Computed values

Compound & Symmetry & Case & Theory & Remark & Result & measured \\
\hline
Ba2Ir3O10(100) surface & #12 & terminated by half a plane of O over O & DFT-r2SCAN & - & surface energy 0.87 J/m² & - \\
ferroelectric lithium metatantalate & #161 & O self-interstitial, Δμ at the growth limit of lowest defect ΔH_f & r²SCAN with HSE06 band edges & - & formation energy with Fermi level in mid gap 2.99 eV & - \\
C18H18Br2N2 & #14 & - & r²SCAN+rVV10 & - & energy above hull 255 meV/atom; cohesive energy 4.84 eV/atom; density 1.66 g/cm³ & - \\
ordered Ba0.5Sr0.5O2(001) surface & #12 & terminated by SrO2 over O, from the bulk band edges & DFT-HSE06 & - & ionization potential 4.40 eV & - \\
AgAl5S8(110) surface & #216 & terminated by S (out of AlS2) over AlS (out of AlS2) and AgAl3S4 & DFT-r2SCAN & - & surface energy 0.61 J/m² & - \\
dititanium trioxide(011) surface & #71 & terminated by O over Ti, O and Ti & r²SCAN+U & - & tensile surface stress averaged over directions 1.2 N/m & - \\
barium pentatitanate & #14 & K-for-Ba substitution & r²SCAN with HSE06 band edges & - & transition level above valence band (+3/+2) 1.08 eV; transition level below conduction band (+3/+2) 3.20 eV & - \\
Cd0.25Ge0.75Se & #62 & chemically disordered alloy & r²SCAN+rVV10 & The cell didn't keep the structure that is given, since its atoms moved up to 2.6 Å from their sites and it was strained by 11%, so its values are those of a distorted form & mixing energy 43.9 meV/atom; interaction parameter 0.469 eV per shared site; density 5.46 g/cm³; volume above Vegard's law 0.1 % & - \\
pyrite-type CdS2 & - & Cl-for-S substitution, Δμ at the growth limit of lowest defect ΔH_f & r²SCAN with HSE06 band edges & further charges may be stable & formation energy with Fermi level at valence band top (charge +1) 1.22 eV; formation energy with Fermi level at valence band top (charge 0) 1.16 eV; formation energy with Fermi level at valence band top (charge -1) 1.74 eV & - \\
Cu2BeGeS4 & I-42m & (101) surface, ending in half a plane of Be over S & DFT-r2SCAN & - & outer atoms move out from slab middle (Be) -1.90 Å & - \\
Cu2Al2SeS3(001) surface & #5 & terminated by Cu over Se, from the bulk band edges & DFT-HSE06 & - & ionization potential 5.99 eV & - \\
melilite-type Ca2ZnGe2O7 & - & - & DFT-r2SCAN & - & volume 13.6 Å³ per atom & volume = 13.66 Å³/atom (diffraction) \\
YSn2 & Cmcm & (001) surface, ending in half a plane of YSn2 over YSn2 & DFT-r2SCAN & - & tensile surface stress averaged over directions 1.2 N/m & - \\
Y3ScAl4(100) surface & #123 & terminated by Y3Sc over 4 Al & DFT-r2SCAN & - & work function 3.37 eV & - \\
KSc2F7 & #65 & Sc self-interstitial, Δμ at the growth limit of lowest defect ΔH_f & r²SCAN with HSE06 band edges & further charges may be stable & formation energy with Fermi level at valence band top (charge +3) -17.96 eV; formation energy with Fermi level at valence band top (charge +2) -11.98 eV; formation energy with Fermi level at valence band top (charge +1) -4.56 eV & - \\
LiIO3 & Pna21 & (110) surface, ending in LiO over Li & DFT-r2SCAN & - & computed gap at face 4.26 eV & - \\